Crystal	Symmetry	Case	experiment	Functional	Remark	Result
KLaS2	R-3m	at 3 GPa	KLaS2 (R-3m) at ambient pressure: volume 28.79 Å³/atom (300 K, diffraction)	PET-OMat-S (machine-learned potential)	-	average volume per atom 27 Å³/atom
As1 B2 Sb1	R3m, #160	+1.5% uniaxial strain along [0001]	-	GGA-PBEsol	-	theoretical minimum direct band gap 1.487 eV
N2 Si1 Zn1	P3m1, #156	at 3 GPa	-	SCAN	-	m_e* 0.27 m0
Al1 As4 B3	P-43m, #215	-	-	GGA-PBEsol	-	highest Γ-point phonon frequency of the simulation cell 635.1 cm-1; ΔE_mix vs. F-43m AlAs and F-43m BAs 213.7 meV per atom
D022 TiAl3	-	-	bulk modulus 97 GPa (ultrasonic pulse echo)	GGA-PBEsol	-	bulk modulus B 112 GPa
Hf2 Li1	I4/mmm, #139	-	-	GGA-PBEsol	-	density 9.896 g/cc; ⟨d_NN⟩ 3.003 Å; lattice parameter a 3.138 Å; lattice parameter c 12.41 Å; mean distance d_avg of the 12 nearest atoms from the Li site 3.088 Å
Al1 B2 N2 P1	P3m1, #156	-3% biaxial strain in the (0001) plane, other dimensions held	-	HSEsol	doubtful: the gap is so narrow that the bands may be crossed or inverted	theoretical minimum direct band gap 2.450 eV
cubic SrCl2	-	-0.5% biaxial strain in the (110) plane	unstrained SrCl2 (Fm-3m): band gap 7.5 eV (Cl K and L2)	GGA-PBEsol	-	theoretical electronic band gap 5.2 eV